Computed values

Zr2Zn5Se4Cl10 (space group P2)
functional: HSE06+D3
volume: 24.3 Å³/atom

Mg3Rb3H2F7 (space group Pmmm)
functional: r2SCAN+rVV10
volume: 13.3 Å³/atom

RbCsCl2F2 (space group I4mm)
functional: r2SCAN+rVV10
volume: 26.0 Å³/atom

ThSmN2Br (space group P3m1)
functional: r²SCAN
volume: 21.1 Å³/atom

Sn2CsBr5 (space group I4/mcm)
functional: r²SCAN
volume: 36.0 Å³/atom
lab value: volume 34.36 Å³/atom (diffraction)

Tl2CdO2 (space group I4/mmm)
functional: HSE
volume: 22.5 Å³/atom

Pt2Mg2LiGe2 (space group P-4m2)
functional: GGA-PBEsol
volume: 16.3 Å³/atom

Tl2Na2SiTe4 (space group Ibam)
functional: r2SCAN+rVV10
volume: 36.0 Å³/atom

PtThO (space group P4/nmm)
functional: HSE
volume: 18.1 Å³/atom

Cu4K3Se4 (space group P-6m2)
functional: r2SCAN+rVV10
volume: 25.5 Å³/atom

Er3LiSiS7 (space group P63)
functional: r2SCAN+rVV10
volume: 19.2 Å³/atom

Li12NaKS7 (space group P-6)
functional: r2SCAN+rVV10
volume: 15.6 Å³/atom

Ga6P5SCl (space group Pmn21)
functional: r2SCAN+D4
volume: 21.1 Å³/atom

Nb2SrS4 (space group Imm2)
functional: r²SCAN
volume: 21.3 Å³/atom

Ag2SrGeS4 (space group I222)
functional: r2SCAN+rVV10
volume: 22.1 Å³/atom

AuGeSb2Se5 (space group P2/m)
functional: r2SCAN+rVV10
volume: 25.9 Å³/atom

tripotassium orthovanadate (K3VO4) (space group I-43m)
functional: r2SCAN+rVV10
volume: 17.0 Å³/atom
lab value: K3VO4 (I-42m): volume 17.82 Å³/atom (diffraction)

orthorhombic silicon diphosphide (space group Pnma)
functional: r²SCAN
volume: 21.5 Å³/atom
lab value: SiP2 (Pa-3): volume 15.36 Å³/atom (diffraction)

silicon(IV) selenide (SiSe2) (space group Pna21)
functional: r2SCAN+rVV10
volume: 25.3 Å³/atom
lab value: SiSe2 (Ibam): volume 28.28 Å³/atom (diffraction)

K2NbO4H (space group Cc)
functional: r²SCAN
volume: 13.3 Å³/atom

SnOsPa (space group P-62m)
functional: r²SCAN
volume: 21.1 Å³/atom

zirconium(II) chloride (ZrCl2) (space group P63/mmc)
functional: HSE06+D3
volume: 20.4 Å³/atom
lab value: ZrCl2 (R3m): volume 21.33 Å³/atom (diffraction)

GaScP2 (space group R3m)
functional: r²SCAN
volume: 20.5 Å³/atom

Ni3Li2P (space group P-3m1)
functional: GGA-PBE
volume: 10.4 Å³/atom

GaCuPtNi (space group P4/nmm)
functional: GGA-PBEsol
volume: 12.6 Å³/atom

Bi2BaLi2 (space group P4/nmm)
functional: r2SCAN+rVV10
volume: 27.8 Å³/atom

ZnBe3Po4 (space group I-42m)
functional: r²SCAN
volume: 26.8 Å³/atom

Sc2SrS4 (space group Cmcm)
functional: HSE
volume: 21.6 Å³/atom
lab value: Sc2SrS4 (Pnma): volume 21.44 Å³/atom (diffraction)

AlCuNa2Sb2 (space group P-4m2)
functional: r²SCAN
volume: 23.4 Å³/atom

SrGaH (space group R-3m)
functional: r²SCAN
volume: 21.4 Å³/atom

AuHgGaP2 (space group I212121)
functional: r²SCAN
volume: 20.0 Å³/atom

Bi2AgY (space group P4/nmm)
functional: r2SCAN+rVV10
volume: 25.9 Å³/atom